HgSnCl4 (C2/c) was studied in r²SCAN+rVV10, where its field gradient Vzz (Sn) equals -9.36 ×10²¹ V/m² and its field gradient's asymmetry (Sn) equals 0.34.
Within r²SCAN, Cs₂SrHgF₆ (No. 225) is found to have a mean Bader basin volume (Cs) of 35.3 Å³, a mean Bader basin volume (Sr) of 16.3 Å³, a mean Bader basin volume (Hg) of 17.7 Å³ and a mean Bader basin volume (F) of 16.6 Å³.
Within r²SCAN+U, gadolinium ferroborate (GdFe₃(BO₃)₄) (No. 152) is found to have a largest spin moment within a sphere of 6.90 μB.
rock-salt hafnium(III) nitride (No. 225) was studied in r²SCAN, where its bulk modulus equals 284 GPa. Experiment gives it a bulk modulus of 260 GPa.
MgNi₂(SeO₃)₂Cl₂ (No. 12) was studied in r²SCAN+U shifted to the HSE06 gap, where its refractive index at 589 nm (at 13° from c) equals 1.90, its refractive index at 589 nm (along b) equals 1.92 and its refractive index at 589 nm (at 15° from a) equals 2.00.
Sr₂Cu₄BiSb₃ (No. 115) was studied in r²SCAN, where its permittivity at 633 nm (ε1) equals 12 and its permittivity at 633 nm (ε2) equals 6.4.
Sr₈Pd₃Ag₂ (No. 65) was studied in r²SCAN, where its interband ε2 (3 eV) equals 3.5 and its interband ε2 (5 eV) equals 2.9.
C5H4CoNO3P (P21/c) was studied in r²SCAN+rVV10, where its electron density of states mass equals 3.3 m_e, its effective density of conduction states at 300 K equals 1.5e+20 per cm³, its distance to the next conduction band of its spin equals 0.06 eV, its distance to the conduction bottom of the other spin equals 0.13 eV, its hole mass equals 30 m_e and its hole density of states mass equals 10 m_e.
BaGa₂SiO₆ (No. 15) was studied in r²SCAN, where its nearest neighbours (Si–O) equals 1.61 Å, its nearest neighbours (Ga–O) equals 1.84 Å and its nearest neighbours (Ba–O) equals 2.61 Å.
Within r²SCAN+rVV10, Ag₂InSbS₄ (No. 31) is found to have a band centre from the valence band top (filled shells, Sb 5s) of -8.48 eV, an electrons per atom (filled shells, Sb 5p) of 2.4, an electrons per atom (filled shells, S 3p) of 4.7 and a band centre from the valence band top (filled shells, S 3p) of -2.89 eV.
Y₃Ru₂Ga₄ (No. 12) was studied in r²SCAN, where its elastic constant (C11) equals 146 GPa, its elastic constant (C12) equals 76.2 GPa, its elastic constant (C13) equals 53.0 GPa, its elastic constant (C22) equals 202 GPa, its elastic constant (C23) equals 80.5 GPa and its elastic constant (C33) equals 167 GPa.
Within r²SCAN+U, NaZnVCl₆ (No. 163) is found to have a hole mass (in the ab plane) of 8.3 m_e.
Within r²SCAN, K2Ce(PO4)2 (I41/amd) is found to have a field gradient Vzz (K) of -4.07 ×10²¹ V/m², a field gradient's asymmetry (K) of 0.76, a quadrupole coupling size (K) of 5.94 MHz, a highest NQR line (K) of 3.24 MHz, a field gradient Vzz (Ce) of 14.6 ×10²¹ V/m² and a field gradient's asymmetry (Ce) of 0.00.
Within HSE06, Rb5AuBr4 (I4/mmm) is found to have a calculated band gap of 3.44 eV.
Within r²SCAN, La₃Mg₃Ru₂ (No. 12) is found to have a nearest neighbours (La–Ru) of 2.40 Å, a nearest neighbours (Mg–Ru) of 2.72 Å and a nearest neighbours (Mg–Mg) of 3.28 Å.
Within r²SCAN, AuSbO₃ (No. 12) is found to have an elastic constant (C46) of 2.2 GPa.
C₉H₁₂N₄O (No. 4) was studied in r²SCAN+rVV10 shifted to the HSE06 gap, where its refractive index at long wavelengths equals 1.74, its electronic permittivity equals 3.01, its refractive index at 589 nm equals 1.77, its birefringence at long wavelengths equals 0.098, its birefringence at 589 nm equals 0.109 and its Abbe number equals 26.
Within r²SCAN+rVV10, C₁₂H₁₂N₂O₄ (No. 9) is found to have an energy of formation of -0.31 eV/atom.
Rb₂Te₃ (No. 62) was studied in r²SCAN+rVV10, where its field gradient Vzz (Rb) equals 2.51 ×10²¹ V/m², its field gradient's asymmetry (Rb) equals 0.78, its quadrupole coupling size (Rb) equals 8.10 MHz and its highest NQR line (Rb) equals 4.44 MHz.
Within r²SCAN, ordered Hf₀.₅Zr₀.₅Cu₃ (No. 25) is found to have a states at the Fermi level of 0.54 per eV per atom.
Within r²SCAN+rVV10, NiMn₂Te₂ (No. 72) is found to have a mean Bader charge (Ni) of -0.22 e, a mean Bader charge (Mn) of 0.90 e and a mean Bader charge (Te) of -0.79 e.
Ba₃SnAs₄ (No. 62) was studied in r²SCAN+rVV10, where its electron mass (along b) equals 0.42 m_e, its electron mass (along a) equals 1.2 m_e and its electron mass (along c) equals 3.6 m_e.
Na₃YSc₂Se₆ (No. 12) was studied in r²SCAN, where its electron density of states mass equals 1.6 m_e, its effective density of conduction states at 300 K equals 5.1e+19 per cm³, its distance to the next conduction band equals 0.23 eV, its hole mass equals 0.66 m_e, its hole density of states mass equals 1.4 m_e and its effective density of valence states at 300 K equals 4e+19 per cm³.
Th6PdSb2 (P-62m) was studied in r²SCAN+rVV10, where its states at Fermi level with spin-orbit coupling equals 0.88 per eV per atom.